Simulation summary

* HfSiC2 [Cm]: HSE03 calculated smallest direct gap 1.418 eV
* Sr2ZrTiO6 [I4/m, no. 87], +0.75% biaxial strain in the (100) plane: GGA-PBEsol calculated smallest direct gap 2.662 eV
* argutite (GeO2), +2% biaxial strain in the (100) plane, other dimensions held: PBEsol+D3(BJ) calculated smallest direct gap 1.092 eV [observed: unstrained GeO2 (rutile, P42/mnm): band gap 4.6 eV (single crystal, spectroscopic ellipsometry)]
* MgHgS2 [R3m, no. 160], -2.4% uniaxial strain along [11-20], other dimensions held: GGA-PBE calculated smallest direct gap 0.932 eV
* Li2SbNbO6 [R-3, no. 148], +2% uniaxial strain along [11-20]: PW91 calculated smallest direct gap 3.231 eV
* TiSi2O6 [C222], +4.5% shear strain between [001] and [100]: HSE calculated smallest direct gap 5.894 eV
* SnSiGe2 [I-42d, no. 122], +1% uniaxial strain along [001]: GGA-PBE (remark: doubtful: the gap is so narrow that the bands may be crossed or inverted) calculated smallest direct gap 0.066 eV
* AlCd2InO5 [P6_3/mmc, no. 194]: mBJ calculated smallest direct gap 1.863 eV
* ScGaAl4N6 [Cm, no. 8]: rev-vdW-DF2 calculated smallest direct gap 3.525 eV
* CdAlS2Cl [P2/m, no. 10], at 1.5 GPa: LDA calculated smallest direct gap 1.637 eV
* LuBi2N3 [Immm, no. 71]: GGA-PBE (remark: doubtful: the gap is so narrow that the bands may be crossed or inverted) calculated smallest direct gap 0.214 eV
* Pb3S2Se [P-3m1, no. 164], -0.75% uniaxial strain along [11-20]: HSE06@PBE calculated smallest direct gap 0.578 eV
* LiNO3 [R-3c], +1% uniaxial strain along [11-20], other dimensions held: PBE0@PBE calculated smallest direct gap 6.384 eV
* GaAl2B2As5 [Imm2, no. 44]: HSE calculated smallest direct gap 1.136 eV
* Ge3Si [P3m1, no. 156], +2.25% shear strain between [0001] and [11-20]: HSE calculated smallest direct gap 0.550 eV
* GaAl2Sb3 [P3m1, no. 156], at 2 GPa: GW (G0W0@PBE) calculated smallest direct gap 1.183 eV
* ScGa3O6 [Cm]: HSE calculated smallest direct gap 4.626 eV
* cubic CaTiO3: GW (G0W0@PBE) calculated smallest direct gap 3.881 eV [observed: CaTiO3 (orthorhombic perovskite, Pnma): smallest direct gap 3.5 eV (Gamma-Gamma, approximate)]
* ZnSiN2 [P3m1]: PBE0@PBE calculated smallest direct gap 2.745 eV
* LiPF6 [R-3]: GW (G0W0@PBE) calculated smallest direct gap 12.99 eV
* HfTiS4 [P2/m]: r²SCAN+rVV10 calculated smallest direct gap 0.728 eV
* Si3GeC2 [Cc], +2.4% biaxial strain in the (001) plane, other dimensions held: LDA calculated smallest direct gap 0.263 eV
* As2STe2, free-standing 2D crystal: GGA-PBEsol calculated smallest direct gap 0.752 eV
* CuInBr4 [C2/m, no. 12]: HSEsol calculated smallest direct gap 1.780 eV
* Pb2SnTiO6 [R3m]: PBEsol+U calculated smallest direct gap 2.429 eV
* GaS, free-standing 2D crystal, +1.5% biaxial strain in its plane: HSE06@PBE calculated smallest direct gap 3.222 eV
* cristobalite-type BPO4: GGA-PBEsol calculated smallest direct gap 7.707 eV
* AsAlO3 [R3m, no. 160], at 1.5 GPa: GW (G0W0@PBE) calculated smallest direct gap 6.344 eV
* LuSc3Ga2Al2O12 [R3, no. 146], -1.2% uniaxial strain along [0001]: r²SCANh calculated smallest direct gap 5.980 eV
* ScGe2SbTe5 [P3m1, no. 156]: PBE0 calculated smallest direct gap 1.274 eV
* SiV2MoO10, free-standing 2D crystal, +0.75% uniaxial strain in its plane, at right angles to a shortest lattice vector: LDA calculated smallest direct gap 1.905 eV
* rutile HfO2 [P4_2/mnm, no. 136]: HSE calculated smallest direct gap 5.482 eV [observed: HfO2 (monoclinic, P21/c): smallest direct gap 5.61 eV (powder, 300 K, diffuse reflectance)]